tetragonal La4Ag2O (space group I4/mmm, #139)
functional: HSE06
heat of formation: -0.9 eV atom⁻¹

hcp Ti, +1% uniaxial strain along [11-20], other dimensions held
functional: MEAM (force field)
lowest zone-centre optic mode frequency (negative when imaginary): 169.8 cm⁻¹

tetragonal ZrW3Ge2 (space group I4mm, #107)
functional: PET-MAD-S 1.6 (machine-learned potential)
remark: doubtful: it relaxed to a cell whose proportions differ from the given one's by over 8%; without LO-TO splitting
highest optical phonon frequency at Γ: 284 cm⁻¹

orthorhombic BaYCuSe3 (space group Cmcm, #63)
functional: HSE06
theoretical smallest valence-to-conduction band gap at the same k-point: 2.093 eV

cubic HfScZn2 (space group Fm-3m, #225)
functional: PET-OMAD-S (machine-learned potential)
heat of formation: -0.3 eV atom⁻¹

monoclinic Cd2SnHgS2Te2 (space group Cm, #8)
functional: PET-OMat-S (machine-learned potential)
remark: doubtful: the cell and its end members may not have kept one structure
energy relative to the composition-weighted average of CdHgSTe and CdSnSTe in their Cm forms: 24.98 meV per atom

Pt3Ni2Au (space group P4/mmm), at 7.5 GPa
functional: PBEsol
ΔV/V: -2.866 %

hexagonal Ta2Nb3CN4 (space group P-6m2, #187)
functional: PBEsol
density of electronic states g(E) within roughly 0.2 eV on either side of the Fermi level: 0.294 states/eV per atom
GH: 215.4 GPa
aggregate Young's modulus Y (VRH): 532.2 GPa
c11: 590.5 GPa
c12: 228.5 GPa
c13: 141.1 GPa

hexagonal KVCl3 (space group P6_3/mmc, #194)
functional: PBEsol+DMFT
remark: not the ground state
largest screened d-shell local moment in the paramagnetic phase: 2.946 Bohr magnetons
largest unscreened (instantaneous) d-shell local moment: 3.024 Bohr magnetons

tetragonal AgNiP (space group I4/mmm, #139)
functional: PBEsol
remark: without LO-TO splitting
highest optical phonon frequency at Γ: 356 cm⁻¹

tetragonal Hf2Pt2TlSb (space group I-42d, #122)
functional: PBEsol
K0: 148 GPa

trigonal Ca3Cd2 (space group P-3m1, #164)
functional: r2SCAN+SOC
cell volume per atom: 33 Å^3/atom

CaLaAuCu (space group Amm2)
functional: SevenNet-0 (machine-learned potential)
K0: 53 GPa

orthorhombic MgVO3 (space group Cmcm, #63), +1.6% biaxial strain in the (100) plane
functional: r2SCAN
highest spin moment of any atom: 0.796 Bohr magnetons
strain energy: 6.010 meV per atom
average in-plane stress (tensile positive): 4.256 GPa

tetragonal CuZn2AlS4 (space group I-4, #82)
functional: r2SCAN+D4
cell volume per atom: 19 Å^3/atom

tetragonal CdZn2STe2 (space group I-4m2, #119), +1.5% uniaxial strain along [001]
functional: vdW-DF-C09
remark: without LO-TO splitting
highest optical phonon frequency at Γ: 272 cm⁻¹

monoclinic Li2Ba2ZrSe5 (space group C2/m, #12)
functional: BEEF-vdW
theoretical band-gap energy: 0.8 eV

tetragonal Cr2Ga (space group I4/mmm, #139)
functional: HSE06
remark: without LO-TO splitting
highest optical phonon frequency at Γ: 429 cm⁻¹

orthorhombic NbWTa2Si4 (space group Pmm2, #25)
functional: r2SCAN
heat of formation: -0.2 eV atom⁻¹

trigonal W2HfSi2C5 (space group P3m1, #156)
functional: r2SCAN
cell volume per atom: 12 Å^3/atom

orthorhombic K2Li2SnTe4 (space group Fmm2, #42)
functional: r2SCAN
ε(0): 10

In3Au3AlAs7 (space group R3m), on the lattice of In3Ga3AlAs7
functional: HSE06
theoretical band-gap energy: 0.0 eV

monoclinic ordered GeS1.75Te0.25 (space group Pm, #6)
functional: rVV10
lowest zone-centre optic mode frequency (negative when imaginary): 21.13 cm⁻¹

monoclinic Cd7Se2Te5 (space group C2/m, #12)
functional: PBEsol
density of electronic states g(E) within roughly 0.4 eV on either side of the Fermi level: 0.319 states/eV per atom
GH: 24.75 GPa
aggregate Young's modulus Y (VRH): 64.88 GPa
Voigt-Reuss-Hill Poisson ratio ν_VRH: 0.311
longitudinal sound velocity vl (polycrystalline): 3.510 km/s
S-wave velocity of the polycrystalline material: 1.840 km/s

trigonal Cd3Hg3Se5Te (space group P3m1, #156)
functional: r2SCAN
heat of formation: -0.5 eV atom⁻¹

monoclinic Ba2Sn3O8 (space group C2/m, #12), -0.75% biaxial strain in the (001) plane
functional: SevenNet-l3i5 (machine-learned potential)
remark: without LO-TO splitting
highest optical phonon frequency at Γ: 582 cm⁻¹

tetragonal CaCrO4 (space group I4_1/amd, #141)
functional: PBEsol
cell volume per atom: 14 Å^3/atom
lab value: volume 13.89 Å³/atom (diffraction)

cubic TaRhNi4 (space group F-43m, #216)
functional: r2SCAN
cell volume per atom: 12 Å^3/atom

monoclinic LaLuNb2O8 (space group Cm, #8)
functional: LDA
cell volume per atom: 13 Å^3/atom

monoclinic ordered HgSe0.25Te0.75 (space group Pm, #6)
functional: LDA
remark: doubtful: it includes the strain energy of another functional's geometry
heat of formation: -0.1 eV atom⁻¹

MgHg2O3 (space group P3m1)
functional: PBEsol
theoretical band-gap energy: 0.0 eV

rhombohedral NaPbSeCl (space group R3m, #160)
functional: r2SCAN
κl,avg (300 K): 1.007 W/mK
phonon thermal conductivity perpendicular to the c-axis at 300 K: 1.150 W/mK
phonon thermal conductivity along the c-axis at 300 K: 0.723 W/mK
mean κ_lat of the monoisotopic crystal at T = 300 K: 1.010 W/mK